Rh2MgBaN2 (P4/mmm, no. 123), lattice parameters set to CaMgRh2N2 values by PET-OMAD-S (machine-learned potential) (remark: without LO-TO splitting) → maximum zone-center phonon frequency (no LO-TO splitting) 747 cm^-1
MgCu2-type Co2La by HSE06 (remark: without LO-TO splitting) → maximum zone-center phonon frequency (no LO-TO splitting) 223 cm^-1
In4CdAs4Se (R3m, no. 160) by PET-MAD-S 1.6 (machine-learned potential) (remark: without LO-TO splitting) → maximum zone-center phonon frequency (no LO-TO splitting) 224 cm^-1
magnesium nitride (P6_3/mmc, no. 194), -2.25% (0001) biaxial strain by SG4 (remark: without LO-TO splitting) → maximum zone-center phonon frequency (no LO-TO splitting) 702 cm^-1
NbCo2Si2 (I4/mmm, no. 139), +2.4% (100) biaxial strain by HSE06 (remark: without LO-TO splitting) → maximum zone-center phonon frequency (no LO-TO splitting) 523 cm^-1
ordered Ba0.5Sr0.5MoO4 (Pm, no. 6), -0.8% (100) biaxial strain by PET-OMAD-S (machine-learned potential) (remark: without LO-TO splitting) → maximum zone-center phonon frequency (no LO-TO splitting) 902 cm^-1 [expt.: unstrained Ba0.5Sr0.5MoO4 (alloy, I41/a): highest zone-centre phonon 892 cm⁻¹ (FT-Raman)]
Zr2Zn3Ge (Pmm2) by HSE06 (remark: without LO-TO splitting) → maximum zone-center phonon frequency (no LO-TO splitting) 269 cm^-1
L21 Co2TiGe, +2% (110) biaxial strain by r2SCAN (remark: without LO-TO splitting) → maximum zone-center phonon frequency (no LO-TO splitting) 263 cm^-1
Cs2SbOF5 (I4mm, no. 107) by PBEsol (remark: without LO-TO splitting) → maximum zone-center phonon frequency (no LO-TO splitting) 769 cm^-1
ordered In0.5Al0.5Bi (P-4m2, no. 115), lattice parameters set to InAlSb2 values by r2SCAN (remark: without LO-TO splitting) → maximum zone-center phonon frequency (no LO-TO splitting) 321 cm^-1
AgCaSr2 (P4mm, no. 99) by SevenNet-0 (machine-learned potential) (remark: without LO-TO splitting) → maximum zone-center phonon frequency (no LO-TO splitting) 142 cm^-1
GaAlIn2N3As (Cm, no. 8) by PET-MAD-S 1.6 (machine-learned potential) (remark: without LO-TO splitting) → maximum zone-center phonon frequency (no LO-TO splitting) 598 cm^-1
PdPtYLa (Amm2, no. 38) by PBEsol (remark: without LO-TO splitting) → maximum zone-center phonon frequency (no LO-TO splitting) 154 cm^-1
Ti5S4 (I4/m, no. 87) by PET-OMat-S (machine-learned potential) (remark: without LO-TO splitting) → maximum zone-center phonon frequency (no LO-TO splitting) 365 cm^-1
BAl3N2As2 (P3m1, no. 156) by HSE06 (remark: without LO-TO splitting) → maximum zone-center phonon frequency (no LO-TO splitting) 795 cm^-1
Ti3Ni (P4/mmm) by HSE06 (remark: without LO-TO splitting) → maximum zone-center phonon frequency (no LO-TO splitting) 276 cm^-1